DFT-HSE06 run on HfZnLaAs3 in P21/m, No. 11, uniaxial strain ∥ [001]: +1.2% finished: density of states within about 0.4 eV of the Fermi level = 0.082 states/eV per atom
DFT-HSE06 run on Mo2B in P-31m, No. 162 finished: theoretical band gap = 0.00 eV; vs experimental value: Mo2B (I4/mcm): band gap 0 eV (a metal, no gap)
DFT-PBEsol run on PdPt2Fe3 in P4/mmm, No. 123, parallel spin alignment finished: lattice constant a = 2.681 Å, lattice constant c = 11.14 Å, density = 13.77 g/cm³, mean distance to the nearest neighbour = 2.652 Å
DFT-r2SCAN run on V2SiAs2S2 in P-6m2, No. 187 finished: energy of formation = -0.16 eV/atom
DFT (LDA) run on Ga2CoHf6 in P-62m, No. 189, P = 16 GPa finished: theoretical band gap = 0.00 eV
DFT-PBEsol run on Cd2HgS2Te in Imm2 finished: lattice constant a = 4.295 Å, lattice constant b = 12.88 Å, lattice constant c = 6.045 Å, density = 6.132 g/cm³, mean distance to the nearest neighbour = 2.580 Å
r2SCAN+D3(BJ) run on H5PCl2 in Imm2, No. 44 finished: lowest optical phonon at the zone centre (negative if imaginary) = 10.67 cm⁻¹
Stillinger-Weber (force field) run on Zn4SSe2Te in Pmm2, No. 25, P = 2 GPa finished: volume = 23.0 Å³/atom
DFT-r2SCAN run on PdNiCo2Hf4 in Pmm2, No. 25 finished: volume = 16.3 Å³/atom
DFT-r2SCAN run on Au2AgIn2Sn in R3m, -3.6% biaxial strain in the (0001) plane (remark: doubtful) finished: energy relative to the unstrained cell = 15.23 meV/atom
WC run on Ba6SSe3Te2 in C2/m, No. 12 (remark: doubtful) finished: mean electron mass = 0.36 m_e
DFT-r2SCAN run on PdRhZr4P2 in Pm, No. 6 (remark: doubtful: it includes the strain energy of another functional's geometry) finished: energy of formation = -1.10 eV/atom
DFT (LDA) run on MnFeGe in Pmmn finished: energy of formation = -0.08 eV/atom
DFT (LDA) run on Ba4Sb2S in I4/mmm finished: mean electron mass = 0.35 m_e
DFT-r2SCAN run on V4CrMn in P4/mmm finished: lattice constant a = 2.893 Å, lattice constant c = 8.847 Å, density = 6.970 g/cm³, mean distance to the nearest neighbour = 2.486 Å, shortest distance from Cr to its first shell of neighbours = 2.491 Å, longest distance from Cr to its first shell of neighbours = 2.491 Å
RPA@r2SCAN run on NbRe in Cmmm finished: energy of formation = -0.18 eV/atom
DFT-r2SCAN run on CrCdF6 in R-3, No. 148 finished: net moment = 0.25 μB/atom
SOGGA run on L21 Co2FeGe finished: net moment = 1.35 μB/atom; vs experimental value: saturation moment per atom 1.385 μB (full-Heusler)
vdW-DF3-opt1 run on NiScC2 in P4/nmm, No. 129 finished: density of states within about 0.2 eV of the Fermi level = 0.421 states/eV per atom
DFT-PBEsol run on Bi2S3 in P21/m, No. 11 finished: onset of strong absorption (10 per μm) = 1.804 eV, reflectance at 589 nm = 45.08 %, refractive index at 589 nm = 4.945, extinction coefficient at 589 nm = 0.823, refractive index at 193 nm = 1.003, extinction coefficient at 193 nm = 1.606
HSE06+D3(BJ) run on C4Br4S3 in P-1, No. 2, cell parameters taken from C4Cl4S3 (remark: doubtful) finished: hole mass (harmonic mean over directions) = 2.525 m_e
MS1 run on Al2Hf6C in Fm-3m, No. 225 finished: theoretical band gap = 0.00 eV
PET-OMat-S (machine-learned potential) run on VS3 in P-1 (remark: doubtful: it includes the strain energy of another functional's geometry) finished: energy of formation = -0.59 eV/atom
LAK run on B2 RuTa, P = 3 GPa finished: density of states within about 0.2 eV of the Fermi level = 1.508 states/eV per atom, mean Fermi velocity = 3.418 10⁵ m/s